Simulation summary

compound; symmetry; theory; volume [Å³ per atom]; expt.
monoclinic CsTe2Tl; C2/c; r2SCAN+rVV10; 43.9; -
tetragonal HfNiSn; P42/mmc; DFT-r2SCAN; 19.1; HfNiSn (F-43m): volume 18.77 Å³/atom (diffraction)
Lu2W3O12; R-3c; DFT-r2SCAN; 21.1; -
KY2AuO5; P4/mbm; DFT-r2SCAN; 13.9; -
YCo3Ni2; P6/mmm; DFT-r2SCAN; 13.6; -
trigonal IrNNa2; P3121; DFT-r2SCAN; 17.5; -
cubic Cl2Hg3Te2; I213; r2SCAN+rVV10; 28.8; volume 29.01 Å³/atom (diffraction)
orthorhombic Lu2PbS4; Pnma; r2SCAN+rVV10; 23.2; -
tetragonal GaISe; I41/a; DFT-r2SCAN; 35.4; -
trigonal B12BiHf3Hg3Sc5; P3m1; DFT-r2SCAN; 13.4; -
triclinic As4BaCs2K3Li3MgNi2S4; P-1; r2SCANh; 25.2; -
triclinic B6Ba3Ca2N12Na2Sr3; P-1; DFT-HSE06; 15.5; -